With GGA-PBEsol, we obtain for the (110) surface plane of Co3Fe4Pd in I41/amd (film thickness 10.2 Å) a mean nearest-neighbour distance of 2.398 Å, a film thickness (nucleus to nucleus) of 8.365 Å and a shortest interatomic distance of 2.319 Å.
Calculations on CaSb in P63/mmc with LDA yield a formation energy from the elements of -0.98 eV atom⁻¹.
With r²SCAN+rVV10, we obtain for a neutral Cu antisite on the Te site (Cu_Te) (next to 1 Cu, 1 Hg and 2 In) in CuHgInTe3 in Cm (36-atom simulation cell, with respect to the elemental phases) (remark: doubtful) a formation enthalpy of 2.71 eV.
With r²SCAN, we obtain for Sc3Ti3Zn7 in R3m (remark: doubtful) a V/N of 16.7 Å^3/atom.
With HSE06, we obtain for Lu3InS6 in R-3 a calculated band gap Eg of 2.80 eV.
Calculations on a neutral vacant Nb site (Va_Nb) (next to 1 C and 5 N) in C2N6Nb3Ti5 in Pm (32-atom supercell) with r²SCAN yield a D(E) averaged from about 0.4 eV below to about 0.4 eV above EF of 0.356 states/eV per atom.
With vdW-DF-C09, we obtain for BaCrS2 in P4/nmm a maximum spin magnetic moment on a single atom of 3.513 μ_B.
With rVV10, we obtain for substitutional Ga on the Sn site (Ga_Sn) in SSeSn in P63mc (1 of 8 replaced) (remark: doubtful: it relaxed to a cell whose proportions differ from the given one's by over 8%) a net spin magnetization integrated over the cell of 0.217 μ_B and a maximum spin magnetic moment on a single atom of 0.040 μ_B.
With HSE03, we obtain for the (10-10) surface plane of Al3MnSi2Y3 in P-62m (film thickness 5.9 Å) (remark: not the ground state; doubtful: it includes the strain energy of another functional's geometry) a surface energy of 1.38 J/m².
With OFR2, we obtain for a (110) film of AlOs (thickness of about 11 Å, with substitution of the outermost Os by Ru) a work function Φ of 4.71 eV.
Calculations on a neutral vacant Rh site (Va_Rh) (6-fold site) in MnRh5Se8 in I-4m2 (28-atom supercell) with GGA-PBEsol yield a D(E) averaged from about 0.4 eV below to about 0.4 eV above EF of 0.548 states/eV per atom, a spin polarization ratio near the Fermi energy of 6.43 %, a net spin magnetization integrated over the cell of 5.874 μ_B and a maximum spin magnetic moment on a single atom of 3.259 μ_B.
In the lab, AuCu (P4/mmm) shows a volume of 14.39 Å³/atom (diffraction). Calculations on AuCu in Pm-3m with EAM (force field) yield a V/N of 14.5 Å^3/atom.